DFT results

α-PbO2-type TiO<sub>2</sub> was studied in DFT-PBEsol, where its volume equals 10.2 Å³ per atom. Experimentally, TiO2 (P42/mnm) has a volume of 10.39 Å³/atom (diffraction).
Within DFT-PBEsol, HgIn<sub>2</sub>Se<sub>4</sub> (C2) is found to have a calculated band gap of 0.51 eV. Experimentally, HgIn2Se4 (I-4) has a band gap of 1.45 eV.
Within DFT-PBEsol, a neutral missing Re atom in cubic ReO<sub>3</sub> (32-atom host supercell) is found to have a density of states within about 0.4 eV of the Fermi level of 0.419 states/eV per atom.
Within rev-vdW-DF2, GeSb<sub>2</sub>Se<sub>2</sub>Te<sub>2</sub> (R3m) (remark: doubtful: the gap is so narrow that the bands may be inverted) is found to have a hole mass (harmonic mean over directions) of 0.721 m_e.
Within PET-MAD-S 1.6 (machine-learned potential), a sheet of Zr2S2SeTe (Pm) (1 layer) (remark: doubtful: it includes the strain energy of another functional's geometry) is found to have an energy of formation of -1.55 eV per atom.
WSiC<sub>2</sub>(11-20) (P3m1) (film 9.3 angstroms in thickness) was studied in DFT-PBE, where its density of states within about 0.2 eV of the Fermi level equals 0.350 states/eV per atom.
A neutral missing Te atom (site 1 of 4) in Al<sub>2</sub>Te<sub>3</sub> (R3) (in the aluminum-rich limit, using a cell of 30 atoms) was studied in r2SCAN+D3(BJ), where its defect formation energy equals 0.87 eV.
Within DFT-r2SCAN, the (010) surface of HfTiSi4 (Amm2) (5.4 Å film) is found to have a surface energy of 2.16 J/m².
Sc<sub>4</sub>Au<sub>4</sub>SnGe<sub>3</sub> (P-43m) was studied in DFT-PBEsol, where its bulk modulus equals 106 GPa.
Ge<sub>3</sub>Si<sub>3</sub>N<sub>8</sub> (P-6) was studied in DFT-r2SCAN, where its volume equals 11.3 Å³ per atom.
Within rev-vdW-DF2, a neutral missing Mo atom (site 4 of 4) in MoSTe (P3m1) (vs. pure elements, 36 atoms/cell) is found to have a defect formation energy of 2.63 eV.
Within DFT-r2SCAN, a neutral O interstitial in ScIn3AlN5 (R3m) (30-atom cell, from the pure elements) is found to have a defect formation energy of -0.87 eV.
Within DFT-HSE06, a neutral missing Si atom (site 14 of 15) in GeSi<sub>15</sub> (Cm) (48-atom host supercell) is found to have a largest spin moment on one atom of 0.215 μB.
Within DFT-r2SCAN, substitutional Cu on the Ca site in rock-salt CaSe (1 out of 16) is found to have a lattice constant a of 5.938 Å, a mean distance from the doped site to its 6 nearest neighbours of 2.844 Å and a change in volume per atom of -0.285 %.
Within revPBE, FeSnAs (Pmn2<sub>1</sub>) is found to have a density of states within about 0.2 eV of the Fermi level of 0.866 states/eV per atom.
Within PBE+U, Be2Cd2Se3Te (Pmm2) (remark: doubtful) is found to have a hole mass (harmonic mean over directions) of 0.516 m_e.